Simulation summary

NiPdPtMn in P2/m by MACE-MPA-0 (machine-learned potential) → lowest zone-center optical phonon frequency (negative if imaginary) 65.62 cm-1
WV₃Ta₂ in R3̄m, (112̄0) biaxial strain, ε = +1% by HSE06 → computed band gap 0.0 eV
C₇H₃F₂Sb in P2₁/m by rVV10 → volume per atom 13 Å³ per atom
AlZnNi₄Hf₂ in P3̄m1 by LDA → density of states within about 0.2 eV of the Fermi energy 0.648 states/eV per atom
Ti4NiRh in P4/mmm by r2SCAN → volume per atom 15 Å³ per atom
NiAg₂Ir in I4/mmm by r2SCAN → formation energy per atom 0.5 eV atom⁻¹
Pd₈Fe in I4/mmm, ↑↓↑↓ spin stacking of (110) planes by PBEsol → volume per atom 14 Å³ per atom
Bi₃Au₃Te₅Se in Cm by PET-OMAD-S (machine-learned potential) → formation energy per atom -0.1 eV atom⁻¹
Sn₂Ga₃PdZn₃ in P6̄2m by PBEsol → volume per atom 18 Å³ per atom
Cu2ZnGaTe4 in I-4, +1% uniaxial strain along [100] by HSE06 → density of states within about 0.2 eV of the Fermi energy 0.411 states/eV per atom, energy difference ΔE with respect to the unstrained lattice 0.370 meV/atom, uniaxial stress σ (positive in tension) 0.485 GPa
CoFCl in P2₁/m, ↑↓↑↓ spin order by B3PW91 → computed band gap 4.0 eV
In3AlGaPAs4 in C2, -4.5% biaxial strain in the (100) plane, other dimensions held by PBE0-1/3 → computed direct band gap 2.705 eV
Pb2SnHg2Te5 in R3m by N12 → density of states within about 0.2 eV of the Fermi energy 0.244 states/eV per atom
Ni₃Sr₂Sb₄ in P4̄m2 by PET-OMat-S (machine-learned potential) → formation energy per atom -0.5 eV atom⁻¹
Mn₂HfAsP in P4/nmm by MACE-MPA-0 (machine-learned potential) → Voigt–Reuss–Hill shear modulus 42.65 GPa, modulus of elasticity (Hill average) 115.2 GPa, max. Γ phonon freq. (computed cell) 392.1 cm-1, ΔE relative to the P4/mmm configuration 18.79 meV/atom, Hill-averaged Poisson ratio 0.351, isotropic aggregate VP 4.494 km s⁻¹
C₆N₁₂O₁₆ in P2₁/c, P = 2 GPa by HSE06+D3 → volume per atom 11 Å³ per atom [observed: C6N12O16 (P21/c) at ambient pressure: volume = 12.14 Å³/atom (298 K, diffraction)]
Ti₄GeC₂P in P6̄m2, +1% uniaxial deformation along [112̄0] by r2SCAN → a-axis lattice constant 3.148 Å, cell parameter along the c axis 12.12 Å, ρ_calc 5.066 g/cc, mean nearest-neighbor separation 2.261 Å, minimum first-shell distance around Ge 2.742 Å, longest center-to-vertex distance in the Ge coordination polyhedron 2.745 Å
Ru₂TaTiSi₄ in P4mm by r2SCAN-L → volume per atom 15 Å³ per atom
ordered LaAs₀.₅Sb₀.₅ in Imma by PBEsol → formation energy per atom -1.4 eV atom⁻¹
Ca2Cu2PAs in P-6m2 by PBEsol → volume per atom 19 Å³ per atom
CaV2Se4 in Pnma by optB88-vdW → electron spin polarization in an energy window around EF 99.24 %, largest local magnetic moment (spin contribution) 2.173 μ_B
Pd₂PtFe₂Mn in P4mm by r2SCAN → total magnetic moment per atom 0.0 μB per atom
BaHOI in P6₃mc by r2SCAN → volume per atom 26 Å³ per atom
ZnRh₂Fe in P4/mmm by r2SCAN+rVV10 → volume per atom 13 Å³ per atom
B₄P₃As in Amm2 by LDA → volume per atom 12 Å³ per atom
Pt₇Co in I4/mmm, (001) biaxial strain, ε = +1.6% by r2SCAN → density of states within about 0.2 eV of the Fermi energy 1.023 states/eV per atom, electron spin polarization in an energy window around EF -9.12 %, largest local magnetic moment (spin contribution) 2.263 μ_B
Mg6MnO8 in Fm-3m, +1% uniaxial strain along [001], other dimensions held by PBEsol → largest local magnetic moment (spin contribution) 2.754 μ_B, magnetocrystalline anisotropy energy (positive for an easy axis) 0.000 meV/atom, magnetocrystalline anisotropy energy density (positive for an easy axis) 0.001 MJ/m³, energy difference ΔE with respect to the unstrained lattice 0.659 meV/atom, uniaxial stress σ (positive in tension) 2.595 GPa
ZnBAsO₅ in P3₁21 by r2SCAN → volume per atom 10 Å³ per atom
Pb₃Si₂C₃ in Fmm2 by HSE06 → computed band gap 0.0 eV
Ta3Mn2Ag in P4/mmm, on the lattice of Hf3Mn2Ag by HSE06 → computed band gap 0.0 eV
Cu₂MgSiTe₄ in I4̄2m by HSE06 → computed band gap 1.6 eV
antimony(V) chloride in P2₁/c by GW (G0W0 from PBE) → computed band gap 3.8 eV